DFT results

Q: What does DFT-r2SCAN give for Se substituting for S (next to 1 Ge) in Ag2GeS3 (space group Cmc21) (1 in 24)?
A: The calculated maximum gap around the Fermi energy is 0.906 eV and the calculated HOMO-LUMO gap is 0.906 eV.
In the lab, undoped Ag2GeS3 (Cmc21) shows a band gap of 2.04 eV (powder, UV-vis diffuse reflectance).

Q: What does DFT-PBEsol give for Lu8O8H3F5 (space group No. 160)?
A: The harmonic average of the effective mass of holes over crystal directions is 1.680 m_e, the shear modulus (VRH average) is 63.46 GPa, the Young's modulus (Voigt–Reuss–Hill average) is 165.8 GPa, the maximum zone-centre phonon frequency ω_max of the modelled cell is 1034 1/cm, the LuOF–LuOH mixing energy (R-3m endmembers as reference) is 11.22 meV per atom and the Hill-averaged Poisson ratio is 0.306.

Task: estimate the rVV10 result for a sheet of Hf2PSe2 (space group No. 166) (number of layers: 3).
Answer: cleaving energy 0.48 J m⁻²

Q: What does WC give for the (101) surface of CaWO4 (space group I41/a) (9.5 Å film)?
A: The electron affinity is 1.94 eV.